Computed values

Task: estimate the SCAN result for Mn3ZnO4 (space group R-3m).
Answer: density of states within about 0.2 eV of the Fermi level 0.030 states/eV per atom, spin polarisation near the Fermi level 59.22 % and largest spin moment on one atom 4.539 μB

Q: What does HSE06@PBE give for orthorhombic Zr2PbBaO6 (space group Amm2) (pressurized to 6 GPa)?
A: The calculated band gap is 5.26 eV.

Task: estimate the DFT-LDA result for monoclinic Ga6VNb (space group C2/m).
Answer: shortest distance from Ga to its first shell of neighbours 2.567 Å and longest distance from Ga to its first shell of neighbours 2.879 Å

Q: What does SCAN give for stannite Cu2ZnGeSe4 (space group I-42m)?
A: The calculated band gap is 0.00 eV.
Experimentally, Cu2ZnGeSe4 (phase not stated) has a band gap of 1.6 eV (direct).

Task: estimate the DFT (PBEsol) result for monoclinic GaSc5YN7 (space group Cm) (+0.8% (001) biaxial strain).
Answer: longest distance from Ga to its first shell of neighbours 2.216 Å and strain normal to the (001) plane -0.554 %

Task: estimate the DFT (PBEsol) result for monoclinic WSnO5 (space group Pm).
Answer: energy of formation -1.85 eV/atom

Q: What does PET-OMat-S (machine-learned potential) give for rhombohedral ordered In0.2Ga0.8As (space group R3m) (-0.8% uniaxial deformation along [1-100])?
A: The volume is 24.9 Å³/atom.

Task: estimate the WC result for MgAuF3 (space group Pm-3m).
Answer: energy of formation -2.19 eV/atom

Q: What does HSE06@PBE give for trigonal AlGaInAs3 (space group P3m1)?
A: The calculated smallest direct gap is 0.901 eV.

Task: estimate the HSE06@PBE result for rhombohedral AlY3O6 (space group R3) (+1.6% (0001) biaxial strain, out-of-plane dimension fixed).
Answer: calculated smallest direct gap 6.173 eV

Task: estimate the MS2 result for rhombohedral GaInSc2S6 (space group R3).
Answer: hole mass (harmonic mean over directions) 1.747 m_e

Q: What does rev-vdW-DF2 give for h-boron nitride (space group P6_3/mmc) (+1% uniaxial deformation along [11-20])?
A: The lowest optical phonon at the zone centre (negative if imaginary) is 36.38 cm⁻¹.

Q: What does MACE-MPA-0 (machine-learned potential) give for rhombohedral NiCo4Si10 (space group R-3m) (sheared by +1.5% between the [1-100] and [0001] axes)?
A: The energy relative to the unstrained cell is 0.557 meV/atom and the shear stress is 0.913 GPa.

Q: What does PET-OMAD-S (machine-learned potential) give for a two-dimensional (2D) nanosheet of BiSbTe3?
A: The energy of formation is -0.15 eV/atom.

Q: What does PBE+D3(BJ) give for monoclinic Sn3Zr2Se10 (space group C2/m) (+2% (100) biaxial strain)?
A: The longest distance from Se to its first shell of neighbours is 2.786 Å and the strain normal to the (100) plane is -1.993 %.

Task: estimate the optB88-vdW result for rhombohedral CdCl2 (cadmium(II) chloride) (space group R-3m).
Answer: volume 25.1 Å³/atom
In the lab, CdCl2 (R-3m) shows a volume of 24.94 Å³/atom (diffraction).

Task: estimate the DFT (PBE) result for orthorhombic Fe10Mo2Y (space group Immm).
Answer: largest spin moment on one atom 2.470 μB
Experimentally, Fe10Mo2Y (alloy, I4/mmm) has an ordered moment of 1.9 μB (for Fe, 6 K, neutron powder diffraction).

Task: estimate the DFT-LDA result for antifluorite magnesium methanide (-3.6% uniaxial deformation along [001]).
Answer: hole mass (harmonic mean over directions) 0.427 m_e, energy relative to the unstrained cell 16.70 meV/atom and uniaxial stress, positive in tension -11.69 GPa

Q: What does DFT (PBEsol) give for LiHfZr2 (space group Pmm2) (at 1.5 GPa)?
A: The calculated band gap is 0.00 eV.

Task: estimate the DFT (PBEsol) result for rhombohedral ordered W0.5Mo0.5B2 (space group R-3m) (+0.75% (10-10) biaxial strain).
Answer: calculated band gap 0.00 eV

Q: What does SevenNet-l3i5 (machine-learned potential) give for trigonal Ga3ScCu4O8 (space group P-3m1)?
A: The volume is 11.8 Å³/atom.

Q: What does DFT (PBE) give for B2 nickel monoaluminide (space group Pm-3m) (-1% uniaxial deformation along [111])?
A: The density of states within about 0.2 eV of the Fermi level is 0.421 states/eV per atom, the mean Fermi velocity is 6.976 10⁵ m/s, the energy relative to the unstrained cell is 1.180 meV/atom and the uniaxial stress, positive in tension is -3.050 GPa.

Task: estimate the DFT-LDA result for MgCdS2 (space group P3m1) (at 4 GPa).
Answer: volume 21.6 Å³/atom

Q: What does DFT (PBEsol) give for monoclinic ordered Hf0.25Ti0.75O2 (space group Cm) (-3.6% (001) biaxial strain) (remark: doubtful)?
A: The mean electron mass is 2.25 m_e.

Q: What does revPBE+D3(BJ) give for trigonal Ga4In4SSe7 (space group P3m1) (+1.5% (0001) biaxial strain)?
A: The mean electron mass is 0.11 m_e.

Task: estimate the DFT (PBEsol) result for zinc-blende aluminium phosphide (-3% (110) biaxial strain, out-of-plane dimension fixed).
Answer: energy relative to the unstrained cell 25.47 meV/atom and mean in-plane stress, positive in tension -6.973 GPa

Q: What does DFT (PBEsol) give for HfZrN2 (space group P4/mmm)?
A: The energy of formation is -1.97 eV/atom.

Q: What does DFT-LDA give for WTa2 (space group P-3m1)?
A: The density of states within about 0.2 eV of the Fermi level is 0.909 states/eV per atom.

Q: What does DFT (PBE) give for tetragonal SnSi2Ge3 (space group I-4m2) (+1.5% (001) biaxial strain)?
A: The volume is 25.0 Å³/atom.

Q: What does PBE0@PBE give for orthorhombic ordered Sn0.5Si0.5O2 (space group Cmmm) (-1.6% uniaxial deformation along [100])?
A: The calculated band gap is 4.92 eV.

Task: estimate the rSCAN result for trigonal ZnHg3Cd2Te6 (space group P3m1) (P3m1 site ordering, fraction of unlike pairs = 30%) (remark: doubtful: it includes the strain energy of another functional's geometry).
Answer: energy relative to the P3m1 order with 20% unlike pairs 0.487 meV/atom

Q: What does DFT (PBE) give for tetragonal NbTiSr2O6 (space group P4/mmm) (+1.2% uniaxial deformation along [001])?
A: The density of states within about 0.2 eV of the Fermi level is 0.192 states/eV per atom.